Computed values

rev-vdW-DF2 predicts that Y₂CSe (space group R3̄m) has a density of 5.61 g/cm^3 and a signed distance to the hull of all other phases (positive above) of -38 meV atom⁻¹.
DFT-r2SCAN predicts that wurtzite magnesium sulfide (space group P6₃mc) has a formation energy from the elements of -1.65 eV atom⁻¹. When MgS (Fm-3m) is measured, the formation enthalpy is -345.8 kJ/mol, or -1.792 eV/atom (298 K).
r2SCAN+rVV10 gives the (101̄0) facet of hexagonal InGaO₃ an IP of 6.21 eV.
Boltzmann equation in r2SCAN predicts that wurtzite-derived beryllium silicon nitride (temperature: 300) has an orientationally averaged κ_lat at 300 K from r2SCAN of 144.79 W/(m K), a lattice contribution to the thermal conductivity along the least conducting axis at 300 K, calculated by solving the BTE with the r²SCAN functional of 139.97 W/(m K), a ratio of largest to smallest principal lattice thermal conductivity at 300 K from the phonon Boltzmann equation at the r²SCAN level of 1.06, an average phonon broadening relative to mode frequency at 300 K from the BTE with the r2SCAN functional of 0.16 % and a wave-like tunneling fraction of the lattice thermal conductivity at 300 K from the Boltzmann transport equation with r2SCAN of 0.19 %.
DFT-r2SCAN predicts that CsLiHgTe2 (space group I-4m2) has an electronic contribution to the dielectric constant from r2SCAN of 6.64.
r2SCAN+U gives CoPtAsO₆ (space group P3̄1c) a shear modulus μ of 83 GPa and a modulus of elasticity of 213 GPa.
Boltzmann equation in r2SCAN+U, with P's mass set to 74.9 predicts that antipovite (Cu₅O₂(PO₄)₂) (temperature: 300, mass of: P, mass: 74.9) has an average phonon linewidth-to-frequency ratio at 300 K from the r2SCAN+U Boltzmann transport equation with the mass of one element modified of 5.60 %, a fraction of κL due to wave-like tunneling at 300 K from the r2SCAN+U Boltzmann transport equation with one element's atomic mass altered of 30.00 %, a τ_4ph⁻¹/τ_tot⁻¹ of heat-carrying modes (300 K, BTE, r²SCAN+U, modified mass for one element) of 24.0 % and a mean free path above which phonons carry half of the heat at 300 K (Boltzmann transport equation, r²SCAN+U, altered mass for one element) of 3.5 nm.
DFT-r2SCAN predicts that MgW₃O₉ (space group P3̄m1) has a R(58.4 nm) from TDDFT of 5.43 %, a R(30.4 nm) from TDDFT of 0.28 %, a 1/α at 58.4 nm (TDDFT) of 10.7 nm and a 1/α at 30.4 nm (TDDFT) of 23.9 nm.
r2SCAN+rVV10 predicts that the (211) surface of PbLa2Te4 (space group I-42d) has a surface energy per unit area of 0.58 J/m^2.
Meep, on r2SCAN with the gap of HSE06 gives NiSb₂O₆ (nickel antimonate) (space group P4₂/mnm) a wire-grid polarization extinction ratio (PER) at 248 nm of 7.7 dB and a wire-grid pass-axis transmission (248 nm) of 75 %.
DFT-r2SCAN predicts that Tb2Co2Ge (space group Cmmm) (remark: 4f moments left out) has a magnetic moment of 0.00 Bohr magnetons per atom.
DFT-r2SCAN predicts that TiMoAs₂ (space group P2₁/m) has a bulk modulus B of 144 GPa.
r2SCAN+rVV10 predicts that LiSiBO₄ (space group I4̄) has a formation energy from the elements of -2.81 eV atom⁻¹.
r2SCAN+U predicts that ilmenite-type NiMnO₃ has a calculated minimum direct energy gap of 2.43 eV. As measured, NiMnO3 (rhombohedral, R-3) has a band gap of 2.2 eV (nanostructure, UV-visible absorption).
Boltzmann equation in r2SCAN, with Lu's mass set to 30.7 predicts that Lu3GaO6 (space group R-3) (temperature: 300, mass of: Lu, mass: 30.7) has a share of κ_lat due to interband phonon tunnelling at 300 K (r2SCAN, Boltzmann equation, mass substitution on one element) of 7.62 %, a r2SCAN BTE 4ph share of heat-carrying phonon scattering at T = 300 K with mass substitution on one element of 3.0 %, a Λ50 at 300 K (phonon BTE, r2SCAN, mass of one element changed) of 59.0 nm, a κL along a at 300 K (BTE, r2SCAN, one element's mass modified) of 11.10 W/(m K), a r2SCAN lattice thermal conductivity κ_lat in the b direction at 300 K from the Boltzmann transport equation with one element's mass altered of 11.10 W/(m K) and a r²SCAN Boltzmann transport lattice thermal conductivity κ_lat along c at 300 K with an artificial mass for one element of 10.44 W/(m K).
r2SCAN, from the optical spectrum predicts that Ca2Ga3Ge (space group P3m1) has a ħω_p (Drude) of 3.15 eV.
DFT-r2SCAN gives Zr₂O(AsO₄)₂ (space group C2/m) a shear modulus μ of 41 GPa and a modulus of elasticity of 104 GPa.
DFT-r2SCAN gives NiMnO₂(OH) (space group Cmc2₁) a formation energy from the elements of -1.54 eV atom⁻¹.
DFT-r2SCAN predicts that Hf3Ni4Ge4 (space group Immm) has a smallest zone-centre mode Grüneisen parameter γi (ω > 50 cm⁻¹) of 1.56, a −∂ln ω/∂ln V of the highest-frequency phonon at Γ of 1.91, a dω/dP of the highest-frequency Γ-point mode of 3.23 cm⁻¹ per GPa, a highest Γ-point phonon frequency without LO–TO splitting of 291 1/cm, a dω/dP of the highest Raman-active mode of 3.23 cm⁻¹ per GPa and a bulk modulus B under hydrostatic conditions of 173 GPa.
DFT-r2SCAN gives Cr₃B₄ (space group Immm) a magnetic moment of 0.00 Bohr magnetons per atom.
r2SCAN+rVV10 predicts that V₅GeB₂ (space group I4/mcm) has an atomic volume of 11.3 A^3/atom.
r2SCAN+U, with HSE06's ε∞ predicts that orthorhombic gallium ferrite (space group Pna2₁) has a static k value of 17.1.
r2SCAN+rVV10 predicts that CaCdSe₂ (space group P4̄m2) has a shear modulus μ of 6 GPa and a modulus of elasticity of 18 GPa.
DFT-r2SCAN predicts that SrMg₂Sb₂ (space group P3̄m1) has a phononic thermal conductivity κph parallel to the crystallographic a axis at 300 K from the BTE at the r2SCAN level of 7.80 W/(m K), a κ_lat,b (300 K, BTE, r2SCAN) of 7.80 W/(m K), a κph ∥ c (300 K, BTE, r2SCAN) of 7.05 W/(m K), a Λ50 at 300 K (phonon BTE, r2SCAN) of 45.1 nm, a direction-averaged phonon thermal conductivity of the isotopically pure crystal at 300 K from the Boltzmann transport equation with r2SCAN of 7.68 W/(m K) and a proportion of heat-carrying phonon scattering due to four-phonon interactions in an r2SCAN BTE calculation at 300 K of 11.8 %.